Task: estimate the BLYP result for the (110) surface of YScN2 [P4/mmm] (11.8 Å film) (remark: doubtful: it includes the strain energy of another functional's geometry).
Answer: surface energy per unit area 0.70 J/m2

Q: What does SCAN give for a neutral Al vacancy ($\mathrm{V_{Al}}$) (site 4 of 4) in Al$_4$N$_3$P [#156] (32-atom supercell, referenced to the pure elements) (remark: doubtful: it includes the strain energy of another functional's geometry)?
A: The defect formation enthalpy ΔH$_f$ is 4.25 eV.

Task: estimate the DFT-PBEsol result for Ga3AsP2 [Cmc21].
Answer: V/N 20.9 Å^3/atom

Task: estimate the PBE+rVV10L result for a two-dimensional structure of MgP$_2$TiS$_6$ [#5] (2L) (remark: not the ground state).
Answer: computed energy gap 0.00 eV

Task: estimate the HSE03 result for Na6S2O8FCl [Fm-3m].
Answer: computed largest gap near E$_F$ 6.357 eV and computed HOMO-LUMO gap 6.357 eV

Task: estimate the DFT-r2SCAN result for a neutral Mn vacancy ($\mathrm{V_{Mn}}$) in LiMnAs (lithium manganese arsenide) [#129] (supercell of 24 atoms).
Answer: near-Fermi-level density of states (DOS, window half-width ≈ 0.4 eV) 0.201 states/eV per atom, electron spin polarization in an energy window around E$_F$ 49.28 %, net spin magnetic moment per cell 3.079 μB and maximum local spin moment 3.810 μB

Task: estimate the PET-OMat-S (machine-learned potential) result for Ta$_4$HfNbC$_6$ (tantalum hafnium niobium carbide) [#65].
Answer: arithmetic mean of the Voigt and Reuss shear moduli 179.7 GPa, Young's modulus (Voigt–Reuss–Hill average) 447.5 GPa, highest Γ-point phonon frequency of the simulation cell 627.8 cm^-1 and mixing enthalpy with respect to I4/mmm Ta$_2$NbC$_3$ and I4/mmm Ta$_2$HfC$_3$ 0.291 meV/atom

Task: estimate the DFT-PBE result for vacancy-ordered double perovskite Cl6PtRb2.
Answer: formation energy per atom -1.27 eV per atom
In experiments on Cl6PtRb2 (Fm-3m), the formation enthalpy is -1245.6 kJ/mol (298 K).

Task: estimate the DFT (LDA) result for a Zn dopant on an In site ($\mathrm{Zn_{In}}$) in beta-InSe (site fraction 1/16) (remark: doubtful: it includes the strain energy of another functional's geometry).
Answer: substitutional energy 0.87 eV

Task: estimate the HSE06@PBE result for MoSSe [Cm].
Answer: computed minimum direct energy gap 1.951 eV

Task: estimate the HSE06+D3(BJ)-ATM result for a (11$\bar{2}$0)-oriented surface of CuPt-ordered In$_{0.5}$Ga$_{0.5}$Sb (slab thickness = 11.4 Å).
Answer: computed minimum direct energy gap 0.983 eV
In experiments on bulk In0.5Ga0.5Sb (alloy, F-43m), the band gap is 0.43 eV.

Task: estimate the DFT-PBE result for the (101) surface of β-MoGe2 [I4/mmm] (6.2 Å film).
Answer: mean nearest-neighbour (NN) spacing 2.650 Å, slab thickness between the outermost nuclei 4.994 Å and shortest nearest-neighbor distance 2.636 Å

Q: What does DFT-PBEsol give for skutterudite CoP$_3$?
A: The a-axis lattice constant is 7.640 Å.
Experimentally, CoP3 (Im-3) has a = 7.707 Å.

Task: estimate the DFT-PBEsol result for a (001)-oriented surface of HfTi$_2$N$_3$ (hafnium titanium nitride) [#71] (slab thickness = 9.2 Å).
Answer: mean nearest-neighbour (NN) spacing 2.084 Å, slab thickness between the outermost nuclei 7.605 Å and shortest nearest-neighbor distance 2.016 Å

Task: estimate the DFT-PBEsol result for ordered K$_{0.5}$Na$_{0.5}$Y$_2$CuS$_4$ [#38] (remark: doubtful).
Answer: low-frequency dielectric constant 17.0

Task: estimate the DFT-PBEsol result for a (100)-oriented surface of Ru$_3$Co intermetallic [#44] (slab thickness = 8.0 Å).
Answer: surface energy per unit area 3.49 J/m2

Task: estimate the DFT-PBE result for a two-dimensional structure of TiSnSe$_3$S.
Answer: formation energy per atom -0.70 eV per atom

Task: estimate the DFT-PBE result for a (100)-oriented surface of Sr$_2$CuO$_3$ (strontium copper oxide) [#71] (slab thickness = 7.1 Å).
Answer: mean nearest-neighbour (NN) spacing 2.077 Å, slab thickness between the outermost nuclei 5.427 Å and shortest nearest-neighbor distance 1.946 Å

Task: estimate the DFT-PBEsol result for a Se dopant on an As site ($\mathrm{Se_{As}}$) in ordered AlP$_{0.5}$As$_{0.5}$ [#160] (+1.5% biaxial strain in the (0001) plane (cubic {111}), 1 in 7 substituted).
Answer: substitutional energy 0.24 eV

Task: estimate the PBE0 result for a neutral S vacancy ($\mathrm{V_{S}}$) (site 4 of 4) in ordered W$_{0.75}$Mo$_{0.25}$S$_2$ [#25] (supercell of 24 atoms).
Answer: computed largest gap near E$_F$ 1.608 eV and computed HOMO-LUMO gap 1.608 eV
In experiments on W0.75Mo0.25S2 (alloy, P63/mmc), the optical gap is 1.9 eV (1 layer, reflectance contrast at room temperature).

Q: What does DFT-r2SCAN give for Si substituting for Sb (site 1 of 3) in BiSb3Se6 [Cm] (1 in 9) (remark: doubtful: it includes the strain energy of another functional's geometry)?
A: The substitutional energy is 0.79 eV.

Task: estimate the DFT-PBEsol result for Ti$_2$MnCo intermetallic [#123].
Answer: computed energy gap 0.00 eV

Q: What does DFT (LDA) give for a two-dimensional structure of FeSe (iron selenide)?
A: The near-Fermi-level density of states (DOS, window half-width ≈ 0.4 eV) is 0.698 states/eV per atom.

Task: estimate the DFT-PBEsol result for a (10$\bar{1}$0)-oriented surface of Li$_5$Mg intermetallic [#189] (slab thickness = 13.7 Å).
Answer: surface energy per unit area 0.56 J/m2